First-principles data

Sr2PtO2 (I4/mmm) by HSE06 → net spin moment 0.00 μB per atom
MgI$_{2}$ (Pnnm) by r²SCAN+rVV10 → net spin moment 0.00 μB per atom
β-KBiS$_{2}$ by HSEsol → net spin moment 0.00 μB per atom
V$_{4}$Si$_{2}$O$_{11}$ (P1) by r²SCAN+U → net spin moment 0.24 μB per atom
Rb2GeTeO6 (R3) by r²SCAN → net spin moment 0.00 μB per atom
CaZnS2 (P63mc) by r²SCAN → net spin moment 0.00 μB per atom
FeC$_{7}$I$_{2}$ (P2) by r²SCAN+rVV10 → net spin moment 0.00 μB per atom
Np$_{3}$Ir$_{2}$Ga$_{9}$ (I4/mmm) by r²SCAN → net spin moment 0.00 μB per atom
Cs$_{3}$Sb$_{7}$ (R3c) by r²SCAN+rVV10 → net spin moment 0.00 μB per atom
KCuPdSe$_{5}$ (P2$_{1}$/m) by r²SCAN+rVV10 → net spin moment 0.00 μB per atom
orthorhombic Co$_{2}$C by PBE → net spin moment 0.67 μB per atom
TaFe$_{3}$Sb$_{2}$ (P$\bar{4}$m2) by r²SCAN → net spin moment 0.00 μB per atom
K$_{2}$NaGaAs$_{2}$ (Ibam) by HSEsol → net spin moment 0.00 μB per atom
TlAgTe$_{2}$ (P$\bar{4}$m2) by r²SCAN → net spin moment 0.00 μB per atom
KPrGeSe$_{4}$ (P2$_{1}$) by r²SCAN (remark: 4f moments left out) → net spin moment 0.00 μB per atom
NaMo$_{3}$O$_{6}$ (P2$_{1}$/m) by r²SCAN+rVV10 → net spin moment 0.00 μB per atom
MnVO$_{4}$ (Cmmm) by r²SCAN+U → net spin moment 0.67 μB per atom
Tl$_{4}$WO$_{5}$ (I4) by r²SCAN → net spin moment 0.00 μB per atom
V$_{2}$BAs (R$\bar{3}$m) by PBE → net spin moment 0.00 μB per atom
α-Mg$_{2}$C$_{3}$ by HSE06 → net spin moment 0.00 μB per atom
Li$_{2}$AgNbO$_{4}$ (I$\bar{4}$2m) by r²SCAN → net spin moment 0.00 μB per atom
Li$_{2}$MgF$_{4}$ (P4$_{1}$22) by r²SCAN0 → net spin moment 0.00 μB per atom
rock-salt TlCl (Fm-3m) by r²SCAN+rVV10 → net spin moment 0.00 μB per atom
SrPt (Pm$\bar{3}$m) by r²SCAN → net spin moment 0.00 μB per atom
Ce2Yb7O10 (P2/m) by r²SCAN+U (remark: the magnetic order is undecided) → net spin moment 0.09 μB per atom
TbAsS (Pnma) by r²SCAN (remark: 4f moments left out) → net spin moment 0.00 μB per atom
BaSbN (Pnma) by r²SCAN+rVV10 → net spin moment 0.00 μB per atom
Fe$_{2}$AlGe (Fm$\bar{3}$m) by r²SCAN → net spin moment 0.00 μB per atom
PaIn$_{3}$ (Pm$\bar{3}$m) by r²SCAN → net spin moment 0.00 μB per atom
DyAgSb$_{2}$ (P4/nmm) by PBE (remark: 4f moments left out) → net spin moment 0.00 μB per atom [lab value: saturation moment per atom = 2.525 μB (in a saturating field, in the basal plane, 2 K, magnetisation)]
CsFeF$_{6}$ (R$\bar{3}$) by r²SCAN → net spin moment 0.00 μB per atom
Li$_{3}$AuO$_{2}$ (Ibam) by r²SCAN → net spin moment 0.00 μB per atom